Computed values

HSE06 hybrid DFT gives AgCuLi4Sb2 (R3m) a calculated band gap of 0.88 eV.
DFT (PBEsol) gives AlBa4Ga3H4Si4 (P3m1) (same cell size and shape as Sr4AlGa3Si4H4) a calculated band gap of 0.40 eV.
Experimentally, As2CdSi (I-42d) has a band gap of 1.55 eV. DFT-LDA gives chalcopyrite As2CdSi (I-42d) a calculated band gap of 0.65 eV.
HSE06 hybrid DFT predicts that GeSi2 (Cm) has a calculated band gap of 0.99 eV.
HSE06 hybrid DFT gives NbO6RuSr2 (I4/m) (under biaxial strain of +1.5% in the (001) plane, other dimensions fixed) a calculated band gap of 0.00 eV.
PBE0 predicts that SbSe5Ta (Pm) (under 2 GPa pressure) has a calculated band gap of 0.00 eV.
WC predicts that a sheet of Hf3Se8Zr (+2.25% in-plane biaxial strain) has a calculated band gap of 0.75 eV.
SCAN predicts that Sn3P4 (P63/m) has a calculated band gap of 0.00 eV.
As measured, MgO (Fm-3m) has a band gap of 7.8 eV (direct). HSE06@PBE predicts that wurtzite MgO (P63mc) has a calculated band gap of 5.07 eV.
Experimentally, unstrained Al2S3 (P61) has a band gap of 4.1 eV. GW (G0W0@PBE) predicts that Al2S3 (Cc) (same cell size and shape as Ga2S3) has a calculated band gap of 4.33 eV.
TPSS gives La2GaAlO6 (R-3) a calculated band gap of 4.40 eV.
HSE06@PBE predicts that Al4GaInN6 (P3m1) (under biaxial strain of +1.5% in the (0001) plane, other dimensions fixed) has a calculated band gap of 2.61 eV.